| compound | symmetry | system | functional | remark | result | lab value |
|---|---|---|---|---|---|---|
| Sn₃Ge₂Si₃ | P3m1 | - | r2SCAN+rVV10 | - | electronic DOS in a window of about ±0.2 eV centered on the Fermi energy 0.148 states/eV per atom | - |
| Mn₂V₂O₇ (manganese vanadium oxide) | C2/c | - | DFT-PBEsol | doubtful | me* 1.53 m₀ | - |
| Hf₂VS₂Se₄ | Cm | (001) biaxial strain, ε∥ = +2%, ε⊥ = 0 | vdW-DF2 | - | total magnetic moment per atom 0.1 μ_B/atom | - |
| C₁₈H₁₆S₂ | P2₁/c | external pressure of 3 GPa | r2SCAN+D3(BJ) | - | calculated direct gap Eg,dir 2.687 eV | - |
| Cu₆AlGe (copper aluminum germanide) | P4/mmm | - | PET-OMat-S (machine-learned potential) | - | elastic stiffness c44 57.64 GPa; VRH Poisson's ratio 0.363; polycrystalline longitudinal elastic wave velocity vl 4.693 km s⁻¹; transverse elastic wave velocity in the polycrystal 2.178 km s⁻¹; θD from the mean sound velocity 314.0 K | - |
| La8Au2Ag | C2/m | - | DFT-r2SCAN | - | electronic DOS in a window of about ±0.4 eV centered on the Fermi energy 0.995 states/eV per atom | - |
| β-TeO2 | Pbca | +1.6% uniaxial strain along [001], other dimensions held | EV93 | - | calculated bandgap 2.7 eV | unstrained TeO2 (Pbca): optical gap = 3.7 eV (optical absorption) |
| Sr₂OPo | P4/nmm | - | PET-MAD-S 1.6 (machine-learned potential) | - | elastic stiffness c44 13.89 GPa; VRH Poisson's ratio 0.303 | - |
| C5H10N2Te2 | C2/c | - | r2SCAN+D4 | - | reciprocal of the direction-averaged inverse hole effective mass 1.264 m₀ | - |
| intermetallic TiCo₃Al₂ | P4/mmm | - | BLYP | - | electronic DOS in a window of about ±0.2 eV centered on the Fermi energy 0.584 states/eV per atom; spin polarization near the Fermi level 17.16 %; maximum site-projected spin moment 0.369 μB | - |
| HfSn3S7Se | R3m | - | ωB97X | - | calculated direct gap Eg,dir 5.912 eV | - |
| L12 Fe₃Ga | - | uniaxial ε_[111] = +1.5%, ε⊥ = 0 | DFT-PBEsol | - | total magnetic moment per atom 1.7 μ_B/atom | - |